Computed values

| compound | space group | system | theory | remark | result | measured |
|---|---|---|---|---|---|---|
| HgTe (mercury telluride) | F-43m | - | Stillinger-Weber (force field) | - | shear modulus (Hill average) 14.42 GPa; Young's modulus (Hill average) 38.86 GPa; elastic constant C11 56.65 GPa; elastic constant C12 35.13 GPa; elastic constant C44 17.55 GPa; Poisson's ratio (Hill average) 0.347 | shear modulus 14.7 GPa, Young's modulus 39.4 GPa (290 K, Hill average from single-crystal stiffnesses), C11 54.8 GPa (zincblende, 290 K), C12 36.6 GPa (cubic), C44 22.6 GPa, Poisson's ratio 0.35 (290 K, Hill average from single-crystal stiffnesses) |
| BaMoPO6 | P312 | - | PBEsol | - | shear modulus (Hill average) 44.33 GPa; Young's modulus (Hill average) 117.9 GPa; elastic constant C11 252.3 GPa; elastic constant C12 140.9 GPa; elastic constant C13 55.30 GPa; elastic constant C33 129.2 GPa | - |
| Nb<sub>6</sub>ZnBi<sub>2</sub> | P-62m | - | PET-MAD-S 1.6 (machine-learned potential) | - | shear modulus (Hill average) 49.49 GPa; Young's modulus (Hill average) 131.7 GPa; elastic constant C11 191.2 GPa; elastic constant C12 108.5 GPa; elastic constant C13 95.46 GPa; elastic constant C33 185.6 GPa | - |
| ErCu2As2 | P-3m1 | - | MACE-MPA-0 (machine-learned potential) | - | shear modulus (Hill average) 32.21 GPa; Young's modulus (Hill average) 87.07 GPa; elastic constant C11 157.6 GPa; elastic constant C12 63.02 GPa; elastic constant C13 66.96 GPa; elastic constant C33 171.5 GPa | - |
| Nb4Ag | I4/m | - | SevenNet-l3i5 (machine-learned potential) | - | shear modulus (Hill average) 30.92 GPa; Young's modulus (Hill average) 86.50 GPa; elastic constant C11 179.4 GPa; elastic constant C12 107.6 GPa; elastic constant C13 130.9 GPa; elastic constant C33 193.8 GPa | - |
| Sc<sub>5</sub>Sb<sub>4</sub>Se | I4/m | - | PET-OMAD-S (machine-learned potential) | - | shear modulus (Hill average) 40.10 GPa; Young's modulus (Hill average) 100.9 GPa; elastic constant C11 154.0 GPa; elastic constant C12 37.25 GPa; elastic constant C13 17.75 GPa; elastic constant C33 172.0 GPa | - |
| tetragonal Ni₂TaHg | P4/mmm, #123 | - | SevenNet-l3i5 (machine-learned potential) | - | shear modulus (Hill average) 30.14 GPa; Young's modulus (Hill average) 84.05 GPa; elastic constant C11 171.7 GPa; elastic constant C12 145.7 GPa; elastic constant C13 103.3 GPa; elastic constant C33 157.9 GPa | - |
| wurtzite zinc polonide | - | - | PBEsol | - | shear modulus (Hill average) 17.58 GPa; Young's modulus (Hill average) 46.35 GPa; energy relative to the zinc blende structure 9.08 meV/atom; Poisson's ratio (Hill average) 0.318; longitudinal speed of sound in a polycrystal 2.995 km/s; transverse speed of sound in a polycrystal 1.546 km/s | - |
| CuAsN<sub>2</sub> | P1 | - | PET-MAD-S 1.6 (machine-learned potential) | - | shear modulus (Hill average) 47.72 GPa; Young's modulus (Hill average) 126.1 GPa; highest zone-centre vibration of the computed cell 981.5 cm⁻¹; energy relative to the I-42d order 194.9 meV/atom; Poisson's ratio (Hill average) 0.321; longitudinal speed of sound in a polycrystal 5.530 km/s | - |
| BaLaFeSnO<sub>6</sub> | Pc | in the SrLaFeSnO<sub>6</sub> lattice | r2SCAN | - | shear modulus (Hill average) 80.67 GPa; Young's modulus (Hill average) 211.8 GPa; largest spin moment on one atom 4.032 μB; Poisson's ratio (Hill average) 0.313; longitudinal speed of sound in a polycrystal 6.457 km/s; transverse speed of sound in a polycrystal 3.371 km/s | - |
| Cr<sub>4</sub>Al | I4/m | - | PET-OMat-S (machine-learned potential) | - | shear modulus (Hill average) 102.7 GPa; Young's modulus (Hill average) 261.0 GPa; elastic constant C11 320.2 GPa; elastic constant C12 118.3 GPa; elastic constant C13 124.8 GPa; elastic constant C33 334.2 GPa | - |
| BeMgO<sub>2</sub> | I-42d | - | PBEsol | - | shear modulus (Hill average) 68.75 GPa; Young's modulus (Hill average) 180.2 GPa; elastic constant C11 255.0 GPa; elastic constant C12 119.9 GPa; elastic constant C13 141.3 GPa | - |
| LaAg<sub>3</sub>AuSi<sub>2</sub> | Amm2 | - | SevenNet-l3i5 (machine-learned potential) | - | shear modulus (Hill average) 24.22 GPa; Young's modulus (Hill average) 66.70 GPa; Poisson's ratio (Hill average) 0.377; longitudinal speed of sound in a polycrystal 3.759 km/s; transverse speed of sound in a polycrystal 1.672 km/s; elastic Debye temperature 208.4 K | - |
| C3Si3N8 | P-6 | - | r2SCAN | - | shear modulus (Hill average) 176.8 GPa; Young's modulus (Hill average) 440.5 GPa; elastic constant C11 583.4 GPa; elastic constant C12 231.2 GPa; elastic constant C13 93.47 GPa | - |
| CoNiCu<sub>3</sub> | Fmm2 | ordered Fmm2 structure | PET-OMat-S (machine-learned potential) | - | shear modulus (Hill average) 65.35 GPa; Young's modulus (Hill average) 172.6 GPa; highest zone-centre vibration of the computed cell 276.2 cm⁻¹; energy relative to the I4mm order 1.375 meV/atom; Poisson's ratio (Hill average) 0.321; longitudinal speed of sound in a polycrystal 5.249 km/s | - |
| CoTeBr | P3m1 | - | vdW-DF2 | - | shear modulus (Hill average) 12.52 GPa; Young's modulus (Hill average) 32.48 GPa; elastic constant C11 86.85 GPa; elastic constant C12 26.42 GPa; elastic constant C13 10.76 GPa | - |
| La<sub>2</sub>NiAl<sub>4</sub>Si<sub>2</sub> | I4/mmm | - | MACE-MPA-0 (machine-learned potential) | - | shear modulus (Hill average) 45.89 GPa; Young's modulus (Hill average) 114.7 GPa; elastic constant C11 139.8 GPa; elastic constant C12 46.72 GPa; elastic constant C13 40.70 GPa; elastic constant C33 151.6 GPa | - |
| Ca<sub>3</sub>Mg<sub>2</sub>Ge<sub>4</sub> | C2/m | - | SevenNet-0 (machine-learned potential) | - | shear modulus (Hill average) 15.18 GPa; Young's modulus (Hill average) 40.94 GPa; Poisson's ratio (Hill average) 0.348; longitudinal speed of sound in a polycrystal 4.274 km/s; transverse speed of sound in a polycrystal 2.061 km/s; elastic Debye temperature 240.1 K | - |
| SnCd<sub>5</sub>SeTe<sub>5</sub> | Cm | - | PET-OMAD-S (machine-learned potential) | - | shear modulus (Hill average) 22.82 GPa; Young's modulus (Hill average) 59.58 GPa; Poisson's ratio (Hill average) 0.306; longitudinal speed of sound in a polycrystal 3.357 km/s; transverse speed of sound in a polycrystal 1.776 km/s; elastic Debye temperature 197.7 K | - |
| HgZn<sub>7</sub>S<sub>7</sub>Se | P3m1 | - | Stillinger-Weber (force field) | - | shear modulus (Hill average) 22.42 GPa; Young's modulus (Hill average) 61.27 GPa; elastic constant C11 101.3 GPa; elastic constant C12 58.65 GPa; elastic constant C13 62.83 GPa; elastic constant C33 120.8 GPa | - |
| CsHSb<sub>2</sub>MoO<sub>9</sub> | P2<sub>1</sub>/c | - | r2SCAN | - | shear modulus (Hill average) 16.77 GPa; Young's modulus (Hill average) 43.35 GPa; Poisson's ratio (Hill average) 0.293; longitudinal speed of sound in a polycrystal 3.564 km/s; transverse speed of sound in a polycrystal 1.930 km/s | - |
| SrMgPd2Hg | I-4m2 | - | PET-MAD-S 1.6 (machine-learned potential) | - | shear modulus (Hill average) 19.17 GPa; Young's modulus (Hill average) 52.56 GPa; elastic constant C11 80.43 GPa; elastic constant C12 50.62 GPa; elastic constant C13 64.31 GPa; elastic constant C33 109.8 GPa | - |
| BaSr<sub>2</sub>CaTe<sub>4</sub> | P2/m | - | MACE-MPA-0 (machine-learned potential) | - | shear modulus (Hill average) 21.65 GPa; Young's modulus (Hill average) 53.74 GPa; Poisson's ratio (Hill average) 0.241; longitudinal speed of sound in a polycrystal 3.684 km/s; transverse speed of sound in a polycrystal 2.152 km/s; elastic Debye temperature 210.8 K | - |
| NiCu6 | R-3 | - | GFN1-xTB (tight binding) | - | shear modulus (Hill average) 19.73 GPa; Young's modulus (Hill average) 54.40 GPa; elastic constant C11 105.3 GPa; elastic constant C12 61.57 GPa; elastic constant C13 57.52 GPa; elastic constant C33 110.4 GPa | - |
| Cr<sub>3</sub>In | Pm-3n | - | SevenNet-0 (machine-learned potential) | doubtful: the cell is unstable against strain in DFT | shear modulus (Hill average) 36.42 GPa; Young's modulus (Hill average) 102.5 GPa; elastic constant C11 244.0 GPa; elastic constant C12 152.6 GPa; elastic constant C44 31.27 GPa; Poisson's ratio (Hill average) 0.407 | - |
| ScCuSO | R3m | - | MACE-MPA-0 (machine-learned potential) | - | shear modulus (Hill average) 30.97 GPa; Young's modulus (Hill average) 83.31 GPa; elastic constant C11 124.8 GPa; elastic constant C12 39.66 GPa; elastic constant C13 63.71 GPa; elastic constant C33 300.2 GPa | - |
| RbKNaSb | P6<sub>3</sub>mc | - | SevenNet-l3i5 (machine-learned potential) | - | shear modulus (Hill average) 7.16 GPa; Young's modulus (Hill average) 18.26 GPa; elastic constant C11 25.93 GPa; elastic constant C12 11.68 GPa; elastic constant C13 7.39 GPa; elastic constant C33 19.59 GPa | - |
| Sr<sub>3</sub>SnH<sub>2</sub> | Cmcm | - | PET-OMat-S (machine-learned potential) | - | shear modulus (Hill average) 18.84 GPa; Young's modulus (Hill average) 46.49 GPa; Poisson's ratio (Hill average) 0.234; longitudinal speed of sound in a polycrystal 3.731 km/s; transverse speed of sound in a polycrystal 2.198 km/s; elastic Debye temperature 241.1 K | - |
| EuHg | Pm-3m | - | PET-OMat-S (machine-learned potential) | - | shear modulus (Hill average) 21.31 GPa; Young's modulus (Hill average) 53.16 GPa; Poisson's ratio (Hill average) 0.247; longitudinal speed of sound in a polycrystal 2.535 km/s; transverse speed of sound in a polycrystal 1.468 km/s; elastic Debye temperature 156.8 K | - |
| Sc<sub>4</sub>RhCo<sub>2</sub>Mg | R-3m | - | PET-OMat-S (machine-learned potential) | - | shear modulus (Hill average) 40.49 GPa; Young's modulus (Hill average) 106.1 GPa; elastic constant C11 143.8 GPa; elastic constant C12 73.00 GPa; elastic constant C13 67.35 GPa; elastic constant C33 138.3 GPa | - |
| AgCu<sub>2</sub>MnSe<sub>4</sub> | P1 | - | MACE-MPA-0 (machine-learned potential) | - | shear modulus (Hill average) 12.06 GPa; Young's modulus (Hill average) 33.67 GPa; highest zone-centre vibration of the computed cell 249.0 cm⁻¹; energy relative to the I-42m order 6.713 meV/atom; Poisson's ratio (Hill average) 0.396; longitudinal speed of sound in a polycrystal 3.581 km/s | - |
| Ru<sub>2</sub>Co<sub>4</sub>Cu | R3m | - | MACE-MPA-0 (machine-learned potential) | - | shear modulus (Hill average) 104.6 GPa; Young's modulus (Hill average) 269.1 GPa; elastic constant C11 391.4 GPa; elastic constant C12 152.1 GPa; elastic constant C13 111.2 GPa; elastic constant C33 368.2 GPa | - |